Computed values

## AuSn in P6/mmm
vdW-DF2 results
volume: 29.1 Å³/atom
experiment: AuSn (P63/mmc): volume 22.35 Å³/atom (diffraction)

## hexagonal Ag3 Al2 La1 in No. 191
PET-OMat-S (machine-learned potential) results
volume: 20.5 Å³/atom
experiment: volume 20.21 Å³/atom (diffraction)

## B2 CoGa in No. 221, (111)-plane biaxial strain: +2%
PBEsol results
volume: 11.8 Å³/atom
experiment: unstrained CoGa (Pm-3m): volume 11.98 Å³/atom (diffraction)

## tetragonal As1 Bi2 In4 P1 in No. 111
r2SCAN results
volume: 32.4 Å³/atom